First-principles data

At the GGA-PBEsol level, hexagonal ScSeH (space group P-6m2, no. 187) (remark: without LO-TO splitting) shows a highest phonon wavenumber at q = 0 (without LO–TO splitting) of 1061 cm^-1. At the DSH level, alpha-As2Se3 (-3% uniaxial strain along [001]) shows a calculated smallest direct gap of 2.453 eV. Measurements on unstrained As2Se3 (phase not stated) find a smallest direct gap of 2.0 eV (single crystal, 300 K, optical absorption). According to GGA-PBEsol, hexagonal BaCd5 (space group P6/mmm, no. 191) has a bulk modulus K of 47 GPa. According to rev-vdW-DF2, orthorhombic CdHg3ZnSe5 (space group Imm2, no. 44) (remark: doubtful: it includes the strain energy of another functional's geometry) has a ΔH_f of -0.3 eV per atom. According to GGA-PBEsol, Zn3CdSSeTe2 (space group Cm) has a hole conductivity effective mass (directional harmonic mean) of 0.189 m_e, a Hill-averaged shear modulus G_H of 23.02 GPa, a Hill-averaged Young's modulus of 60.73 GPa, a highest Γ-point phonon frequency of the simulation cell of 284.5 cm^-1, an enthalpy of mixing ΔH_mix from the I-42m end members Cd4SSeTe2 and Zn4SSeTe2 of 5.444 meV/atom and a Poisson's ratio ν_H in the Hill approximation of 0.319. At the vdW-DF2 level, orthorhombic Zr3NiO (space group Cmcm, no. 63) shows a calculated electronic band gap of 0.0 eV. At the GAM level, trigonal In3AlAs2Sb2 (space group P3m1, no. 156) (+2% uniaxial strain along [0001]) shows a V/N of 33 A^3/atom. According to r²SCAN, tetragonal FePt3 (space group P4/mmm, no. 123) has a ΔH_f of -0.3 eV per atom. Measurements on FePt3 (Pm-3m) find a formation enthalpy of -82.6 kJ/mol (give or take 0.024). According to HSE, MgSnO3 (space group P21/m) (-0.8% uniaxial strain along [010]) has a lowest optical-branch frequency at the BZ center (negative for an imaginary mode) of 94.01 cm^-1. According to r²SCAN+D3(BJ)-ATM, orthorhombic Al4CO4 (space group Cmc21, no. 36) (+2% uniaxial strain along [010], other dimensions held) has a lowest optical-branch frequency at the BZ center (negative for an imaginary mode) of 157.5 cm^-1, a mean clamped-ion dielectric constant of 3.139 and a directionally averaged long-wavelength refractive index of 1.772. Experimentally, unstrained Al4CO4 (orthorhombic) has a refractive index of 2.01 (at 589 nm, greatest principal value). According to GGA-PBEsol, Au4Zn3 (space group I4/mmm) has a V/N of 16 A^3/atom. According to MACE-MPA-0 (machine-learned potential), tetragonal CaAgAsO4 (space group I-4, no. 82) has a bulk modulus K of 45 GPa. According to r²SCAN, monoclinic Y3LuO8 (space group Cm, no. 8) has a ΔH_f of -3.2 eV per atom. At the LDA+U level, Ni4SnSiO8 (space group F-43m) shows a V/N of 10 A^3/atom. At the SevenNet-0 (machine-learned potential) level, SnSiC (space group P-3m1) (+3% uniaxial strain along [1-100]) (remark: without LO-TO splitting) shows a highest phonon wavenumber at q = 0 (without LO–TO splitting) of 1215 cm^-1. According to MS0, triclinic CdAl2SeTe3 (space group P1, no. 1) has a V/N of 31 A^3/atom. At the r²SCAN level, hexagonal HfZrSnC (space group P-6m2, no. 187) shows a resistivity ρ at 300 K of 19 μΩ-cm. At the RPA@r²SCAN level, hexagonal KLiSe (space group P-6m2, no. 187) shows a ΔH_f of -1.4 eV per atom. At the r²SCAN+SOC level, monoclinic Zr2Zn (space group C2/m, no. 12) (on the lattice of Zr2Au) shows a density of states within about 0.4 eV of the Fermi energy of 0.839 states/eV per atom. According to r²SCAN, orthorhombic Hg5S2Se2Te (space group Imm2, no. 44) has a calculated electronic band gap of 0.0 eV. At the PBEsol+DMFT level, Ba2MnZn2As2O2 (space group I4/mmm) (+1% biaxial strain in the (001) plane) shows a calculated electronic band gap of 0.5 eV. According to r²SCAN, Mn3ZnS2Te2 (space group Pm) (+1.2% shear strain between [001] and [010]) (remark: doubtful: the differences between the cells may be largely numerical noise or rounding) has a highest Γ-point phonon frequency of the simulation cell of 314.6 cm^-1. At the GGA-PBEsol level, CaLu2Ru (space group P4/mmm) (remark: doubtful) shows an average electron speed at the Fermi level of 2.766 10⁵ m/s. At the HSE level, hexagonal YNiBi (space group P63/mmc, no. 194) shows a calculated electronic band gap of 0.0 eV. At the optB88-vdW level, tetragonal Y2MoNbSi2 (space group P-4m2, no. 115) shows a density of states within about 0.2 eV of the Fermi energy of 0.702 states/eV per atom and a largest on-site spin moment of 0.083 μB. According to LDA, B2 PdCu has a V/N of 13 A^3/atom. Experimentally, it has a volume of 13.34 Å³/atom (diffraction). At the HSE level, orthorhombic CoGe (space group Pnma, no. 62) (-1% biaxial strain in the (010) plane) shows a density of states within about 0.2 eV of the Fermi energy of 0.406 states/eV per atom, an energy difference ΔE with respect to the unstrained lattice of 2.387 meV/atom and a mean in-plane stress (negative in compression) of -2.758 GPa. According to GGA-PBEsol, tetragonal TiRh2Sn (space group I4/mmm, no. 139) has a volumetric mass density of 10.13 g/cc, a mean NN distance of 2.741 Å, an a of 4.086 Å, a lattice parameter c of 7.311 Å and a mean distance d_avg of the 12 nearest atoms from the Rh site of 2.791 Å. According to r²SCAN0, orthorhombic CdZn2S2Se (space group Imm2, no. 44) has a calculated smallest direct gap of 3.227 eV. According to GGA-PBEsol, tetragonal SrGeP2 (space group I-42d, no. 122) has a bulk modulus K of 52 GPa. According to GGA-PBEsol, orthorhombic CsKLi4AsP (space group Pmm2, no. 25) (on the lattice of CsRbLi4AsP) (remark: without LO-TO splitting) has a highest phonon wavenumber at q = 0 (without LO–TO splitting) of 449 cm^-1. According to r²SCAN, rhombohedral Sn5SSe2Te2 (space group R-3m, no. 166) (on the lattice of Pb5SSe2Te2) has a mean NN distance of 3.116 Å and a mean distance d_avg of the 6 nearest atoms from the Sn site of 3.140 Å.